Computed values

Calculations on O substituting for N (next to 2 In, 3 Sc and 1 Y) in Y3Sc2InN6 (Cm) (1 in 12) with DFT (LDA) yield a calculated maximum bandgap in the neighbourhood of the Fermi energy of 0.596 eV and a calculated gap between the highest occupied and lowest unoccupied levels of 0.000 eV.
With r²SCAN-L, we obtain for a neutral Sr vacancy in SrMg2In6 (Immm) (36-atom cell) a mean density of states in a window of roughly ±0.4 eV centred on E_F of 0.384 states/eV per atom.
Calculations on a V_S^0 center (next to 6 Sc) in Sc2ZrS3 (scandium zirconium sulfide) (P63/mmc, no. 194) (36 atoms/cell) with DFT-r2SCAN yield a mean density of states in a window of roughly ±0.4 eV centred on E_F of 0.452 states/eV per atom.
Calculations on the Ta-W-Ir compound Ta2W2Ir (I4/mmm, no. 139) with rMS-RPBEl yield a mean density of states in a window of roughly ±0.4 eV centred on E_F of 0.765 states/eV per atom.
With DFT-r2SCAN, we obtain for L10 VPt (110) (17.0 Å slab) a surface energy per unit area of 2.84 J/m2.
With DFT-PBEsol, we obtain for a Se_N center in magnesium cyanamide (R-3m, no. 166) (1/32 substitution) a substitution energy E_sub of 5.16 eV.
With TM, we obtain for Na substituting for Pd in PdAl (P213) (1 in 16) (remark: doubtful: it includes the strain energy of another functional's geometry) a substitution energy E_sub of 3.06 eV.
Calculations on the (110) surface of Mg3Sc4Cu (P4/mmm) (11.5 Å film) with r²SCAN+D3(BJ) (remark: doubtful: it includes the strain energy of another functional's geometry) yield a surface energy per unit area of 1.40 J/m2.
With SG4, we obtain for a N_i^0 center in Mg-Hf-Zr compound MgHf4Zr5 (P4/mmm, no. 123) (40 atoms/cell) a mean density of states in a window of roughly ±0.4 eV centred on E_F of 1.211 states/eV per atom.
With GAM, we obtain for the (11-20) surface of RhZn2Ga (P63/mmc) (10.4 Å film) a mean density of states in a window of roughly ±0.2 eV centred on E_F of 0.437 states/eV per atom.
With DFT-HSE06, we obtain for Cd2HgS2Te (I-4m2) a calculated maximum bandgap in the neighbourhood of the Fermi energy of 0.973 eV and a calculated gap between the highest occupied and lowest unoccupied levels of 0.973 eV.
Calculations on TiWN2 (titanium tungsten nitride) (P3m1, no. 156) with DFT-PBEsol yield a mean density of states in a window of roughly ±0.2 eV centred on E_F of 0.606 states/eV per atom.
With DFT-PBEsol, we obtain for Y2NiCuC (yttrium nickel copper carbide) (P4/mmm, no. 123) a mean density of states in a window of roughly ±0.4 eV centred on E_F of 0.640 states/eV per atom.
With DFT-PBEsol, we obtain for the (100) surface of PdF4 (Fdd2) (11.5 Å film) an electron work function of 8.57 eV.
With DFT-PBEsol, we obtain for a Li_Al center in theta-Al2Cu (with 6.25% lithium) a mean density of states in a window of roughly ±0.4 eV centred on E_F of 0.346 states/eV per atom.
Calculations on a Te_i^0 center in CsTe2O6 (Fd-3m, no. 227) (36 atoms/cell) with DFT-PBEsol yield a mean density of states in a window of roughly ±0.4 eV centred on E_F of 0.006 states/eV per atom.
With DFT-PBEsol, we obtain for an Au_Ag center in Ni-Ag-Cu-Sn compound Ni3AgCu2Sn2 (P-4m2, no. 115) (1/4 substitution) a mean density of states in a window of roughly ±0.4 eV centred on E_F of 0.507 states/eV per atom.
Calculations on americium(III) chloride (0001) (P63/m, no. 176) (4.1 Å slab) with LDA+U yield a conduction band minimum below the vacuum level of 5.77 eV.
Calculations on a free-standing 2D crystal of CoI3 (cobalt iodide) (R-3, no. 148) (1 ML) with r²SCAN+rVV10 yield a calculated smallest direct gap of 1.152 eV.
With r²SCAN+D3(BJ), we obtain for a free-standing 2D crystal of InSbS (Cm, no. 8) (1 ML) a formation energy of -0.29 eV/atom.
Calculations on a N_S center (6-fold site) in CsUCuS3 (cesium uranium copper sulfide) (Cmcm, no. 63) (1/18 substitution) with SevenNet-0 (machine-learned potential) yield a substitution energy E_sub of 1.24 eV.
With HISS, we obtain for Zr3Ni2Si4 (zirconium nickel silicide) (C2/m, no. 12) a mean density of states in a window of roughly ±0.4 eV centred on E_F of 0.262 states/eV per atom.
With HSEsol, we obtain for a Cu_Mo center (10-fold site) in Mo-Al compound MoAl4 (Cm, no. 8) (1/6 substitution) a mean density of states in a window of roughly ±0.4 eV centred on E_F of 0.224 states/eV per atom.
With DFT-PBEsol, we obtain for the W-Ag compound W5Ag (Cmmm, no. 65) (remark: without LO-TO splitting) an ω_max(Γ) of 205 cm^-1.
With DFT-PBEsol, we obtain for Cu3CaYS4 (copper calcium yttrium sulfide) (P-43m, no. 215) (remark: doubtful) a hole conductivity effective mass (directional harmonic mean) of 0.975 m0.
Calculations on a V_Rb^0 center (4-fold site) in Rb4NiO4 (rubidium nickel oxide) (C2/m, no. 12) (36 atoms per supercell, pure elements as reference) with DFT-HSE06 (remark: doubtful: it includes the strain energy of another functional's geometry) yield a ΔE_f of 2.22 eV.
Calculations on a Na_Al center in NiAs-type aluminum phosphide (P63/mmc, no. 194) (1/24 substitution) with r²SCAN-L (remark: doubtful) yield a mean density of states in a window of roughly ±0.4 eV centred on E_F of 0.262 states/eV per atom.
With DFT-PBEsol, we obtain for a Pb_Ag center (next to 8 Ag, 2 Al and 2 In) in Ag-In-Al compound Ag6InAl (P4/mmm, no. 123) (1/24 substitution) a substitution energy E_sub of 0.90 eV.
Calculations on Lu substituting for V in Ba3V2O8 (R-3m) (1 in 4) with HISS yield a calculated maximum bandgap in the neighbourhood of the Fermi energy of 3.616 eV, a calculated gap between the highest occupied and lowest unoccupied levels of 3.616 eV, a total spin magnetic moment of the cell of 0.000 μ_B and a maximum local spin moment of 0.870 μ_B. In the lab, undoped Ba3V2O8 (R-3m) shows an optical gap of 3.57 eV (powder, diffuse reflectance edge).
Calculations on the (110) face of Ti-Nb-Sn compound Ti2NbSn (Ama2, no. 40) (4.3 Å slab) with DFT-r2SCAN yield a mean nearest-neighbour distance of 2.712 angstrom, a film thickness (nucleus to nucleus) of 2.834 angstrom and a minimum distance between any two atoms of 2.631 angstrom.
With DFT-HSE06, we obtain for a Cu_Sn^0 center in CuSnBiSe3 (copper tin bismuth selenide) (P21/m, no. 11) (24 atoms per supercell, pure elements as reference) (remark: doubtful: it includes the strain energy of another functional's geometry) a ΔE_f of 1.06 eV.
With DFT-PBEsol, we obtain for the (10-10) face of Y-Pd-In-Al compound Y3PdIn2Al3 (P-62m, no. 189) (12.3 Å slab) a mean density of states in a window of roughly ±0.2 eV centred on E_F of 0.636 states/eV per atom.